Calculated properties

BaPtAs2O8 (C2/m), Bi substituting for As, 1 in 6 | HSE | calculated largest energy gap near the Fermi level: 2.644 eV | calculated energy separation between the highest filled and lowest empty states: 2.644 eV
KGaCr₂O₈ (potassium gallium chromium oxide) (C2/m, no. 12), neutral Cr vacancy, 36-atom simulation cell | HISS | calculated largest energy gap near the Fermi level: 3.779 eV | calculated energy separation between the highest filled and lowest empty states: 3.779 eV | net spin magnetic moment per cell: 2 μB | highest spin magnetic moment among all atomic sites: 0.834 μB
Cd₃Zn₄Te₇ (cadmium zinc telluride) (P1, no. 1), neutral Cd vacancy (site 3 of 3), 42-atom simulation cell | AK13 | calculated largest energy gap near the Fermi level: 2.054 eV | calculated energy separation between the highest filled and lowest empty states: 0.000 eV
ordered GeSe₀.₂₅Te₀.₇₅ (Cm, no. 8), Sb substituting for Te (site 2 of 2), sublattice concentration 1/9 | r²SCAN | calculated largest energy gap near the Fermi level: 0.251 eV | calculated energy separation between the highest filled and lowest empty states: 0.000 eV
Cs₄Sb₂O₅ (Cm, no. 8) | HSE | calculated largest energy gap near the Fermi level: 3.892 eV | calculated energy separation between the highest filled and lowest empty states: 3.892 eV
Ga₇Te₁₀ (gallium telluride) (R32, no. 155), Ag substituting for Ga (site 1 of 3), sublattice concentration 1/14 | HSE06+SOC | calculated largest energy gap near the Fermi level: 1.059 eV | net spin magnetic moment per cell: 0.003 μB | highest spin magnetic moment among all atomic sites: 0.002 μB
Mg2GaPN4 (Pmn21) | PBE0 | calculated largest energy gap near the Fermi level: 4.800 eV | calculated energy separation between the highest filled and lowest empty states: 4.800 eV
Mg₄Zn₃O₇ (magnesium zinc oxide) (Imm2, no. 44) | LC-ωPBE | calculated largest energy gap near the Fermi level: 9.605 eV | calculated energy separation between the highest filled and lowest empty states: 9.605 eV
Ga6AlAs4Sb3 (P1) | HSE | calculated largest energy gap near the Fermi level: 1.041 eV | calculated energy separation between the highest filled and lowest empty states: 1.041 eV
SrTl₂SnCl₆ (strontium thallium tin chloride) (R3, no. 146), In substituting for Tl (site 2 of 2), sublattice concentration 1/8 | M08-HX | calculated largest energy gap near the Fermi level: 5.507 eV | calculated energy separation between the highest filled and lowest empty states: 5.507 eV
Cd5S3Se2 (Imm2), neutral O interstitial, 30-atom cell | vdW-DF-cx | calculated largest energy gap near the Fermi level: 0.507 eV | calculated energy separation between the highest filled and lowest empty states: 0.507 eV
CdHg3ZnSe5 (Imm2), neutral Hg vacancy (site 1 of 3), 30-atom cell | HSE (remark: doubtful: the run may have ended in a false, metastable or unconverged electronic or spin state) | calculated largest energy gap near the Fermi level: 0.718 eV | calculated energy separation between the highest filled and lowest empty states: 0.000 eV
HfTiS2Se2, sheet | HSE | calculated largest energy gap near the Fermi level: 0.873 eV | calculated energy separation between the highest filled and lowest empty states: 0.873 eV
Y₂Se₂Te (Immm, no. 71), I substituting for Te, sublattice concentration 1/7 | AM05 | calculated largest energy gap near the Fermi level: 1.367 eV | calculated energy separation between the highest filled and lowest empty states: 0.000 eV
Sr₂ZrMnO₆ (strontium zirconium manganese oxide) (Fm-3m, no. 225), K substituting for Sr, sublattice concentration 1/8 | HSE (remark: not the ground state) | calculated largest energy gap near the Fermi level: 3.092 eV | calculated energy separation between the highest filled and lowest empty states: 0.000 eV | net spin magnetic moment per cell: 12.97 μB | highest spin magnetic moment among all atomic sites: 2.854 μB
MgH4O2Br2 (C2/m) | r²SCAN | calculated largest energy gap near the Fermi level: 5.210 eV | calculated energy separation between the highest filled and lowest empty states: 5.210 eV
cubic MgO₂, Ba substituting for Mg, sublattice concentration 1/16 | r²SCAN | calculated largest energy gap near the Fermi level: 3.966 eV | calculated energy separation between the highest filled and lowest empty states: 3.966 eV; vs measured: MgO2 (Pa-3): optical gap = 4.41 eV (nanostructure, UV-Vis absorption)
In₃Ga₂Al₃P₈ (indium gallium aluminum phosphide) (Cm, no. 8), Hg substituting for Ga (site 1 of 2), sublattice concentration 1/4 | HSE (remark: doubtful: a missing or small moment may come from starting with too little spin, or none) | calculated largest energy gap near the Fermi level: 1.694 eV | calculated energy separation between the highest filled and lowest empty states: 0.000 eV | net spin magnetic moment per cell: 0.000 μB | highest spin magnetic moment among all atomic sites: 0.000 μB
SnZnS₂ (tin zinc sulfide), two-dimensional crystal | GGA-PBEsol | calculated largest energy gap near the Fermi level: 1.751 eV | calculated energy separation between the highest filled and lowest empty states: 1.751 eV
HfSn3S5Se3 (Cm) | HSE | calculated largest energy gap near the Fermi level: 1.104 eV | calculated energy separation between the highest filled and lowest empty states: 1.104 eV
Ca₂CdAs₂ (calcium cadmium arsenide) (Cmc2₁, no. 36), neutral As vacancy (8-fold site), 30-atom simulation cell | HSE | calculated largest energy gap near the Fermi level: 0.667 eV | calculated energy separation between the highest filled and lowest empty states: 0.328 eV | net spin magnetic moment per cell: 1 μB | highest spin magnetic moment among all atomic sites: 0.098 μB; vs measured: undoped Ca2CdAs2 (Cmc21): band gap = 1.0 eV (UV/vis absorption)
Li2TlAlSe4 (I-4) | HSE | calculated largest energy gap near the Fermi level: 2.408 eV | calculated energy separation between the highest filled and lowest empty states: 2.408 eV
ordered Cd₀.₂₅Zn₀.₇₅O (Pm, no. 6), neutral Zn vacancy (site 1 of 6), 32-atom simulation cell | SOGGA (remark: doubtful: the moment doesn't fit the electron count, so bands are partly filled on this k-mesh) | calculated largest energy gap near the Fermi level: 0.236 eV | calculated energy separation between the highest filled and lowest empty states: 0.000 eV; vs measured: Cd0.25Zn0.75O (alloy, P63mc): band gap = 2.46 eV (film, near-band-edge luminescence)
Al₃BP₃Sb (Amm2, no. 38), Se substituting for Sb, sublattice concentration 1/4 | HSE | calculated largest energy gap near the Fermi level: 1.115 eV | calculated energy separation between the highest filled and lowest empty states: 0.000 eV